DFT results

With r²SCAN, we obtain for N3Ti4Zn (Cmcm) a density of 5.62 g/cm³, an energy above competing phases of 12 meV/atom, a cohesive energy of 5.88 eV/atom and a states at Fermi level of 0.38 per eV per atom.

With r²SCAN, we obtain for Bi5O2S5 (C2/m) a density of 7.45 g/cm³, an energy above competing phases of 134 meV/atom, a cohesive energy of 3.20 eV/atom and a states at Fermi level of 0.22 per eV per atom.

With an index that was given by hand, we obtain for C2InZr3 (P6_3/mmc) (gap: HSE06) (remark: with an index that was given by hand) a mask's difference in best focus between two pitches of 12.8 nm, a thickness for an optical density of 3 at 193 nm of 60 nm, a contrast of the mask's dense lines of 93.4 %, a film's refractive index n at 193 nm of 1.07 and a film's extinction coefficient k at 193 nm of 1.88.

Calculations on SrBi2Te4 (R-3m) with r2SCAN+rVV10 yield a net moment of 0.00 μB per atom.

Calculations on GeLa4Te3 (I4/mmm) with the bands' velocities (r2SCAN, with PBEsol's spin-orbit correction) yield a plasma energy in r2SCAN, with any correction for spin-orbit coupling of 3.56 eV.

With r²SCAN, we obtain for C2KO6Sc (R-3) a net moment of 0.00 μB per atom.

Calculations on AlMoSi (P3_212) with r²SCAN yield a shear modulus of 132 GPa and a Young's modulus of 322 GPa.

With r²SCAN, we obtain for the (311) surface of Zr5N2 (C2/c) a surface energy of 2.11 J/m².

Calculations on In3Sb3Tm10 (P-62m) with r2SCAN+rVV10 yield an energy of formation of -0.81 eV per atom.

With r2SCAN+rVV10, we obtain for B2 AlCo (Pm-3m) a largest atomic moment of 0.57 μB, a magnetisation of 0.00 T, a size of the spin polarisation at Fermi level of 0.00 % and a lead of parallel spins over the best other order of -20 meV per magnetic atom.

With r²SCAN, we obtain for In4AsP3 (I-42m) a shear modulus of 33 GPa and a Young's modulus of 85 GPa.

Calculations on the (10-10) surface of Sc2Ni3Be (P63/mmc) (no spin) with r²SCAN yield a surface energy of 1.95 J/m².

Calculations on B2Fe (Pnma) with PBEsol yield a bulk modulus of 333 GPa.

Calculations on ordered Mg0.25Zn0.75S (P3m1) with r²SCAN yield a density of 3.57 g/cm³, an energy above competing phases of 19 meV/atom and a cohesive energy of 3.37 eV/atom.

With r2SCAN+rVV10, we obtain for K5ThF9 (Cmc21) a net moment of 0.00 μB per atom.

Calculations on In5Se8 (F-43m) with r²SCAN yield an energy of formation of -0.59 eV per atom.

With Boltzmann equation in r2SCAN, we obtain for Br6K4Mn (R-3c) a mean width of the phonons, as a share of their frequency, at 300 K by the Boltzmann equation in r2SCAN of 8.70 %.

Calculations on FO2RbS (P2_1/m) with BSE on r2SCAN yield a linear dichroism of the F K edge of 6.21 Mb and a depth of the F K edge's first peak under the conduction band by the Bethe-Salpeter equation of 4.6 eV.

With r2SCAN+rVV10, we obtain for Ir3S8 (R-3) a bulk modulus of 128 GPa.

Calculations on Bi6MoO12 (R-3) with r2SCANh yield a calculated band gap of 2.74 eV.

Calculations on Ni7Ge3 (C2/m) with r²SCAN yield a net moment of 0.00 μB per atom.

Calculations on ILaSe (Pmmn) (wavelength: 193, thickness: 2000, diameter: 50, bias: 3, gap: HSE06, bands: hse06) with HSE06, with r2SCAN's spin-orbit correction yield a calculated band gap in the photodiode of 3.42 eV.

Calculations on Sr4In3 (R-3) with isotropic Eliashberg theory in r2SCAN yield a superconducting temperature by isotropic Eliashberg theory of 0.8 K.

With r²SCAN, we obtain for the (023) surface of Zr4SiC2 (Cmcm) a work function of 3.52 eV.

Calculations on ordered LiSn0.5Si0.5S2 (I-42m) with r2SCANh (remark: without LO-TO splitting) yield a top optical phonon of 519 cm⁻¹.

With r²SCAN, we obtain for O17Pb15Ti (I4mm) a bulk modulus of 29 GPa.

With HSE06, we obtain for B2O6Sr3 (R-3c) a calculated band gap of 6.21 eV.

Calculations on the (114) surface of GdVO4 (I41/a) with r²SCAN yield a surface energy of 0.97 J/m².

Calculations on CdNiP2O7 (C2) with HSE06, on the structure from r2SCAN+U, of the electrons alone, at long wavelengths yield a refractive index of 1.739 and a birefringence of 0.033.

With r2SCAN+rVV10, we obtain for H3Nb4S6Se2 (P-6m2) a density of 4.83 g/cm³, an energy above competing phases of 6 meV/atom, a cohesive energy of 4.86 eV/atom and a states at Fermi level of 0.15 per eV per atom.

Calculations on CuIn5S8 (F-43m) with DD-r2SCANH with spin-orbit coupling yield a calculated band gap of 1.22 eV. When CuIn5S8 (alloy, Fd-3m) is measured, the band gap is 1.5 eV (optical gap).

With r²SCAN, we obtain for BeO4Zn3 (I-42m) a lattice thermal conductivity along a at 300 K by the Boltzmann equation in r2SCAN of 23.80 W/(m K), a lattice thermal conductivity along b at 300 K by the Boltzmann equation in r2SCAN of 23.80 W/(m K), a lattice thermal conductivity along c at 300 K by the Boltzmann equation in r2SCAN of 21.67 W/(m K), a free path beyond which half of the heat is carried at 300 K by the Boltzmann equation in r2SCAN of 118.8 nm, a mean lattice thermal conductivity with one isotope of each element at 300 K by the Boltzmann equation in r2SCAN of 24.86 W/(m K) and a share of the heat-carrying phonons' scattering that is by four-phonon collisions at 300 K by the Boltzmann equation in r2SCAN of 6.0 %.